Ti2NbSb [P4/mmm] by PBEsol -> cell volume per atom 17.6 Å³ per atom
ordered Zr0.25Ti0.75 [P6/mmm, no. 191] by r2SCAN -> total magnetic moment per atom 0.00 μB/atom
BeY5S4 [I4/m, no. 87] by r2SCAN -> shear modulus G 56 GPa, tensile modulus 139 GPa
Ca3Au2Bi [P-3m1] by r2SCAN+rVV10 -> formation energy per atom -0.86 eV atom⁻¹
PtGeSe [Pca2_1, no. 29] by r2SCAN+rVV10 -> D_calc 10.45 g/cm³, ΔE vs. competing phases -201 meV atom⁻¹, crystal binding energy relative to isolated atoms 4.92 eV atom⁻¹ [observed: density 10.57 g/cm³ (X-ray density)]
ordered Mg0.5Hg0.5O [R-3m, no. 166] by r2SCAN -> formation energy per atom -1.69 eV atom⁻¹
AlPd6V [Fm-3m, no. 225], (111) facet by r2SCAN -> surface formation energy 1.59 J m⁻²
MgY3N [Pm-3m, no. 221] by r2SCAN -> root mean square Fermi velocity 2.03 10⁵ m/s, plasma frequency for light polarized along a 1.82 eV, intraband plasma frequency for b-axis polarisation 1.82 eV, c-axis plasma frequency 1.82 eV
ordered Sr0.8Ca0.2O [I4/m, no. 87] by r2SCAN -> lattice thermal conductivity along the most conductive direction at 300 K (BTE, r2SCAN) 6.60 W/mK
Hf6CN5 [C2/m, no. 12] by r2SCAN, with independent particles -> Im(ñ) of the film at 248 nm 0.78, thin-film refractive index (n) at λ = 248 nm 2.63
Cs2RuO4 [Pnma] by HSE06 -> calculated smallest valence-to-conduction band separation at the same k-point 2.68 eV
platinum sesquisulfide [R-3m, no. 166] by r2SCAN+rVV10 -> D_calc 8.97 g/cm³, ΔE vs. competing phases 77 meV atom⁻¹, crystal binding energy relative to isolated atoms 4.69 eV atom⁻¹, Fermi-level density of states 0.21 per eV per atom
ZnCu2SiTeS3 [Cm, no. 8] by derived from AMSET without the carriers' screening of phonons (r2SCAN's bands fitted to HSE06's, with spin-orbit coupling), and from the phonons' Boltzmann equation (r2SCAN) -> p-type zT_max at 600 K with κ_lat extrapolated from 300 K 0.366
CaAl2O4 [P21/m] by r2SCAN -> electronic contribution to the dielectric constant from r2SCAN 3.08
MoTeSe [Cm, no. 8] by r2SCAN+rVV10 -> bulk modulus B0 43 GPa
Tl3Sr5 [I4/mcm, no. 140] by r2SCAN -> cell volume per atom 39.3 Å³ per atom
OsLiGe4 [I4/mcm, no. 140] by r2SCAN with the coupling to phonons -> electronic specific heat coefficient γ calculated with r2SCAN 7.16 mJ/(mol K²)
NiFe4 [R-3m, no. 166] by r2SCAN -> formation energy per atom -0.04 eV atom⁻¹
NiSrGe [Pnma, no. 62] by r2SCAN -> electron-phonon resistivity at 300 K 60.3 micro-ohm cm
Sc2Se2S [Fddd, no. 70], temperature: 600, bands: hse06, carriers: electrons, doping: 19 by AMSET without the carriers' screening of phonons (r2SCAN's bands fitted to HSE06's, with spin-orbit coupling) -> AMSET thermopower at n = 10¹⁹ cm⁻³ and T = 600 K -379 μV/K, peak n-type thermoelectric power factor S²σ at 600 K from AMSET 11.6 μW/(cm K²), peak n-type thermoelectric power factor S²σ at 600 K along the most favorable axis, from AMSET 14.1 μW/(cm K²), thermoelectric power factor (PF) anisotropy ratio, best/worst axis, with electron doping optimised for the best axis (AMSET, T = 600 K) 1.6, peak dimensionless figure of merit for electron carriers at 600 K with an assumed phonon thermal conductivity κph 0.47
In4Au3Sr2 [P-62m, no. 189] by r2SCAN -> shear modulus G 22 GPa, tensile modulus 59 GPa
NbSrBaSiO6 [F-43m, no. 216], start: r²SCAN by G0W0 from r2SCAN -> quasiparticle residue ZF at the Fermi surface in G₀W₀ starting from r2SCAN 0.48, G0W0 band narrowing at the Fermi level (r2SCAN starting point) 18 %, occupied band width W_occ (G0W0 starting from r²SCAN) 0.51 eV
In2Cu2Se3S [C2, no. 5] by r2SCANh -> calculated smallest valence-to-conduction band separation at the same k-point 0.81 eV, D_calc 5.50 g/cm³, ΔE vs. competing phases 2 meV atom⁻¹ [observed: CuInSe1.5S0.5 (alloy, I-42d): band gap 1.1 eV (film, 295 K, optical transmission)]
ZrTiO4 [P21212] by r2SCAN -> D_calc 4.95 g/cm³, ΔE vs. competing phases 56 meV atom⁻¹, crystal binding energy relative to isolated atoms 7.10 eV atom⁻¹ [observed: ZrTiO4 (orthorhombic, Pbcn): density 5.15 g/cm³ (theoretical density from unit cell)]
Pt2LaB [P6_222, no. 180], (10-11) facet by r2SCAN -> surface formation energy 1.39 J m⁻²
NbY3O7 [C222_1, no. 20] by r2SCAN -> cell volume per atom 13.3 Å³ per atom
Sr3Sc2O6 [I4/mmm] by self-consistent phonons (a learned potential corrected by r2SCAN, on DFT's structure as the potential relaxed it when warm) -> SCPH lattice vibrational free energy at 300 K (r2SCAN-corrected machine-learned force field) 16.0 meV atom⁻¹, SCPH atomic volume at 300 K using an r2SCAN-corrected potential 15.21 Å³ per atom, anharmonicity measure σ at 300 K from SCPH with an r2SCAN-corrected potential 0.233
HgTeI [C2/m, no. 12] by HSE06, on the structure from r2SCAN+rVV10, of the electrons alone, at long wavelengths -> n (HSE06) 2.792, HSE06-calculated refractive-index anisotropy Δn 0.595
ScBiSe3 [Pnma, no. 62], gap: HSE06, wavelength: 589, thickness: 500 by r2SCAN+rVV10 with independent particles and HSE06's gap, where absorption reaches 1 per μm (remark: by direct transitions alone, 0.40 eV above the indirect gap) -> E(α = 1 μm⁻¹) 2.08 eV
Bi2PdMg [P4/nmm, no. 129] by r2SCAN+rVV10 -> cell volume per atom 23.6 Å³ per atom
Th2Cu2Sn [P4/mbm] by r2SCAN+rVV10, from the optical spectrum -> free-carrier plasma energy 3.74 eV
CuYOSe [P4/nmm, no. 129] by DD-r2SCANH with spin-orbit coupling -> calculated Eg 2.64 eV [observed: optical gap 2.58 eV (polycrystal, bulk sample)]